Simulation summary

Calculations on ScAg2 intermetallic in I4/mmm, #139 with r2SCAN yield a mean atomic volume of 18.6 Å3/atom.
With r2SCAN, we obtain for TaNbO4 in C2/m a mean atomic volume of 11.6 Å3/atom.
Calculations on layered perovskite Sr2Nb2O7 in Cmc2_1, #36 with HSEsol yield a mean atomic volume of 13.5 Å3/atom. Experiment gives it a volume of 13.58 Å³/atom (diffraction).
With r2SCAN, we obtain for ScZr2N3 in C2/m a mean atomic volume of 11.8 Å3/atom.
With r2SCAN, we obtain for the platinum silicide Pt4Si in P4/nmm, #129 a mean atomic volume of 15.4 Å3/atom.
Calculations on Sr6Ni intermetallic in Pnma, #62 with PBEsol yield a mean atomic volume of 45.0 Å3/atom.
With r2SCAN, we obtain for L10 MnIr a mean atomic volume of 13.6 Å3/atom. In the lab, it shows a volume of 13.53 Å³/atom (diffraction).
With r2SCAN+rVV10, we obtain for NaAl(SO4)2 in C2/m, #12 a mean atomic volume of 11.3 Å3/atom.
With r2SCAN+rVV10, we obtain for AsTe in Fm-3m a mean atomic volume of 25.4 Å3/atom.
With r2SCAN+D4, we obtain for BiGeTe3 in R-3 a mean atomic volume of 34.4 Å3/atom.
With HSE06, we obtain for LiFeGeO4 in Imma, #74 a mean atomic volume of 10.1 Å3/atom.
Calculations on Na3BeH5 in I4/mcm with r2SCAN yield a mean atomic volume of 10.9 Å3/atom.
With r2SCAN, we obtain for Cu2ZnSiSeS3 in Cm a mean atomic volume of 18.6 Å3/atom.
Calculations on K4Sr(CN2)3 in Im-3m, #229 with r2SCAN+rVV10 yield a mean atomic volume of 16.6 Å3/atom.
With r2SCAN, we obtain for the barium rhodium silicide BaRh12Si6 in R-3m, #166 a mean atomic volume of 15.4 Å3/atom.
Calculations on CdPtTeO6 in P-31c with r2SCAN+rVV10 yield a mean atomic volume of 12.4 Å3/atom.
Calculations on the zirconium ruthenium phosphide Zr5Ru19P12 in P-62m, #189 with PBEsol yield a mean atomic volume of 14.0 Å3/atom.
Calculations on L11 PtCu in R-3m with r2SCAN yield a mean atomic volume of 13.6 Å3/atom.
With r2SCAN+rVV10, we obtain for the indium bismuth antimonide In8Bi7Sb in F-43m, #216 a mean atomic volume of 37.4 Å3/atom.
Calculations on BeGeAs2 in I-42d, #122 with r2SCAN+rVV10 yield a mean atomic volume of 19.6 Å3/atom.
With r2SCAN, we obtain for Sc6MnSb2 in P-62m a mean atomic volume of 22.9 Å3/atom.
With r2SCAN+U, we obtain for the rubidium vanadium oxide RbV4O8 in C2/m, #12 a mean atomic volume of 11.4 Å3/atom.
With r2SCAN+U, we obtain for the molybdenum fluoride MoF3 in R-3c, #167 a mean atomic volume of 14.2 Å3/atom. Measurements on it find a volume of 14.10 Å³/atom (diffraction).
Calculations on the radium cobalt nickel germanide Ra2CoNi4Ge4 in C2/m, #12 with r2SCAN yield a mean atomic volume of 20.1 Å3/atom.
With r2SCAN, we obtain for MnPd4Al3 in R-3m a mean atomic volume of 14.4 Å3/atom.
With r2SCAN, we obtain for Mn24Co5 in C2 a mean atomic volume of 13.4 Å3/atom.
Calculations on ZnAl4As4Se in R3m with r2SCAN yield a mean atomic volume of 22.9 Å3/atom.
With r2SCAN, we obtain for Mn4Co5Ga intermetallic in P4/mmm, #123 a mean atomic volume of 11.6 Å3/atom.
With r2SCAN+rVV10, we obtain for the lanthanum lead bromide La3Pb2Br2 in P-3m1, #164 (ISPIN = 1) a mean atomic volume of 38.0 Å3/atom.
With r2SCAN, we obtain for β-Bi2O3 a mean atomic volume of 17.4 Å3/atom. Experimentally, it has a volume of 16.91 Å³/atom (diffraction).
With r2SCAN, we obtain for the lutetium hafnium nitride LuHf2N in Cmmm, #65 a mean atomic volume of 18.6 Å3/atom.
With r2SCAN, we obtain for Tb3CoNi in C2/m a mean atomic volume of 22.4 Å3/atom.